Calculated properties

| crystal | symmetry | case | theory | remark | result | experiment |
|---|---|---|---|---|---|---|
| TiBi₂FeO₆ | R-3, #148 | - | LDA+U | - | maximum atom-resolved spin moment 3.602 μB | - |
| FeCu₂Ga | P4/mmm, #123 | same cell size and shape as FeNi₂Ga | DFT-PBEsol | - | theoretical band gap E_g 0.0 eV | - |
| Al6Te7Se | Pm | at 1 GPa | r2SCAN+D3(BJ) | - | unit-cell edge length a 6.936 Å; cell parameter along the b axis 3.938 Å; cell parameter along the c axis 13.32 Å; mass density 5.259 g cm⁻³; nearest-neighbor distance averaged over all atoms 2.663 Å; shortest bond length from Al to its first coordination sphere 2.539 Å | - |
| ordered Sn₀.₁Ge₀.₉ | I-4m2, #119 | - | MACE-MPA-0 (machine-learned potential) | - | elastic constant C44 42.14 GPa; polycrystalline Poisson's ratio ν (Hill average) 0.282; calculated Vickers hardness (empirical relation) 5.151 GPa; longitudinal acoustic velocity (polycrystalline average) 4.629 km s⁻¹; polycrystalline transverse sound velocity 2.549 km s⁻¹; Debye temperature from elastic constants 291.5 K | - |
| HfZrO₂Se₂ | Pmm2, #25 | - | DFT-PBEsol | - | mean atomic volume 20 A^3/atom | - |
| Ag₂Cu₂Zn | R-3m, #166 | - | optB88-vdW | doubtful: it includes the strain energy of another functional's geometry | formation energy from the elements 0.1 eV per atom | - |
| MgSn₄N₅ | Immm, #71 | - | r2SCAN+SOC | - | density of states N(E) averaged over approximately E_F ± 0.2 eV 0.152 states/eV per atom | - |
| LaPtSi₂ | Cmcm, #63 | - | DFT-PBEsol | - | compression modulus 119 GPa | - |
| La₄Li₄SiGe₃ | C2, #5 | - | DFT-r2SCAN | - | mean atomic volume 24 A^3/atom | - |
| In3NP2 | P3m1 | - | DFT-r2SCAN | doubtful: the result may have an error that comes from the set-up or the analysis | average first-shell bond length around the In site 2.421 Å | - |
| Ir₃Ni | P4/mmm, #123 | - | DFT-r2SCAN | without LO-TO splitting | ω_max(Γ) 253 cm^-1 | - |
| AgFe₂SbTe₄ | Aem2, #39 | (001) biaxial strain, ε = -2.4% | DFT-PBEsol | - | distance from iron to the furthest atom in its first coordination sphere 2.525 Å; relative change in the (001) interplanar spacing 3.572 % | - |
| Ti₂Te | P6₃/mmc, #194 | - | DFT-PBEsol | - | density of states N(E) averaged over approximately E_F ± 0.2 eV 0.644 states/eV per atom; isotropic shear modulus μ (Hill approximation) 61.76 GPa; VRH-averaged elastic modulus E 154.6 GPa; elastic constant C11 156.6 GPa; elastic constant C12 55.77 GPa; elastic constant C13 76.95 GPa | - |
| Hg₃STe₂ | P3m1, #156 | - | DFT-PBEsol | - | min. optical phonon freq. at Γ (imag. as negative) 14.68 cm^-1 | - |
| purple gold (AuAl₂) | - | uniaxial strain ∥ [110]: -2% | MACE-MPA-0 (machine-learned potential) | - | energy relative to the unstrained structure 2.959 meV/atom; tension-positive uniaxial stress -2.475 GPa | - |
| CrAs2 | Pnn2 | at 10 GPa | DFT-r2SCAN | - | maximum atom-resolved spin moment 2.585 μB | - |
| KCdFBrCl | Cm, #8 | - | DFT-r2SCAN | - | formation energy from the elements -2.0 eV per atom | - |
| PdPtTi₂ | Pm, #6 | - | EAM (force field) | doubtful | isotropic shear modulus μ (Hill approximation) 35.42 GPa; VRH-averaged elastic modulus E 98.60 GPa; polycrystalline Poisson's ratio ν (Hill average) 0.392; longitudinal acoustic velocity (polycrystalline average) 4.452 km s⁻¹; polycrystalline transverse sound velocity 1.876 km s⁻¹; Debye temperature from elastic constants 248.6 K | - |
| BaSrAl4S8 | C222 | +2% biaxial strain in the (100) plane | DFT-HSE06 | - | theoretical lowest direct bandgap 4.905 eV; energy relative to the unstrained structure 4.125 meV/atom; average in-plane normal stress (+ tensile, − compressive) 1.268 GPa | - |
| Zr₅Cu₃ | P4/mmm, #123 | (001) biaxial strain, ε = +1.5% | EAM (force field) | - | energy relative to the unstrained structure 3.446 meV/atom; average in-plane normal stress (+ tensile, − compressive) 1.850 GPa | - |
| Tl₂CdSiS₄ | I-42m, #121 | same cell size and shape as Tl₂CdGeS₄ | WC | - | electron effective mass m* 0.39 m_0 | - |
| UCo₂Si₂ | Fmmm, #69 | - | DFT-r2SCAN | - | magnetization M 0.3 μB/atom | - |
| LaZrO₂ | R-3m, #166 | - | SevenNet-l3i5 (machine-learned potential) | - | elastic constant C44 54.07 GPa; polycrystalline Poisson's ratio ν (Hill average) 0.369; longitudinal acoustic velocity (polycrystalline average) 6.022 km s⁻¹; polycrystalline transverse sound velocity 2.744 km s⁻¹; Debye temperature from elastic constants 373.6 K | - |
| tungsten (W) | Pm-3n, #223 | uniaxial strain ∥ [110]: -1% | GFN1-xTB (tight binding) | - | mean atomic volume 18 A^3/atom | unstrained W (Pm-3n): volume 16.42 Å³/atom (diffraction) |